DFT results

r²SCAN+U gives Mn₂O₆SbV in P1 a cell volume per atom of 11.5 Å3/atom.
r²SCAN+U predicts that titanium vanadium oxide (TiVO₄) in Cmmm (remark: the magnetic order is undecided) has a maximum magnetic moment on an individual atom of 0.85 Bohr magnetons, a magnetization of 0.19 T and a lowest energy among non-FM spin configurations, referenced to FM of 1 meV per magnetic atom.
r²SCAN+U+rVV10 gives titanium oxide (Ti₂O₃) in C2/c a calculated band-gap energy of 0.94 eV. In the lab, Ti2O3 (corundum, R-3c) shows a band gap of 0.2 eV (298 K).
r²SCAN+rVV10 predicts that Br₂Eu₃GeS₄ in P31m has a total magnetic moment per atom of 2.10 μB per atom.
DFT-r2SCAN predicts that manganese nickel palladium arsenide (Mn₃Ni₂PdAs₃) in Imm2 has a cell volume per atom of 15.7 Å3/atom.
DFT-r2SCAN predicts that titanium tungsten carbide (TiW₄C₅) in R3m has a crystallographic density D_x of 13.52 g cm⁻³, a formation energy with respect to competing phases of 27 meV per atom, an atomisation energy per atom of 7.79 eV/atom and a N(E_F) of 0.11 per eV per atom.
r²SCAN+rVV10 gives lithium vanadium fluoride (LiV₂F₆) in P-31c a crystallographic density D_x of 3.85 g cm⁻³, a formation energy with respect to competing phases of 12 meV per atom, an atomisation energy per atom of 5.11 eV/atom and a N(E_F) of 0.48 per eV per atom.
DFT-r2SCAN predicts that the Fe-Co-Ir compound Fe₃Co₄Ir in Im-3m has a crystallographic density D_x of 10.35 g cm⁻³, a formation energy with respect to competing phases of 31 meV per atom, an atomisation energy per atom of 5.14 eV/atom and a N(E_F) of 0.72 per eV per atom.
r²SCAN+rVV10 predicts that Ac₃AsRb₂S₄ in P6₃/mmc has a total magnetic moment per atom of 0.00 μB per atom.
DFT-r2SCAN gives gadolinium gold antimonide (GdAuSb) in P6₃/mmc a modulus of rigidity of 36 GPa and a tensile modulus of 93 GPa.
DFT-HSE06 gives cesium mercury chloride (CsHgCl₃) in P4/mmm a cell volume per atom of 31.6 Å3/atom. Measurements on CsHgCl3 (P21/c) find a volume of 31.11 Å³/atom (diffraction).
DFT-HSE06 predicts that LaInTe2 in I41md has a calculated direct band gap of 0.73 eV, a crystallographic density D_x of 6.77 g cm⁻³ and a formation energy with respect to competing phases of -13 meV per atom.
DFT-r2SCAN predicts that the La-Co-Bi compound La₆Co₁₃Bi in I4/mcm has a total magnetic moment per atom of 1.01 μB per atom.
DFT-r2SCAN gives LiAuF4 in P-42c an E_f of -1.81 eV/atom.
PBEsol+DMFT at 600 K with a fixed double counting, paramagnetic predicts that Co5Ni in P-3m1 (double counting: fixed, kelvin: 600) has a DMFT spectral gap in the paramagnetic state of 0.0 eV, a DMFT quasiparticle mass enhancement m*/m_b of 3.5, a DMFT Sommerfeld coefficient per mole of formula units of 272.4 mJ/(mol K²), a largest long-lived local moment of the paramagnet along a single axis from dynamical mean-field theory of 1.2 Bohr magnetons and a largest instantaneous local magnetic moment along one axis from DMFT of 1.74 Bohr magnetons.
r²SCAN+rVV10 gives bismuth oxide (Bi₂O₃) in P2₁3 a cell volume per atom of 18.1 Å3/atom. When Bi2O3 (P-421c) is measured, the volume is 16.91 Å³/atom (diffraction).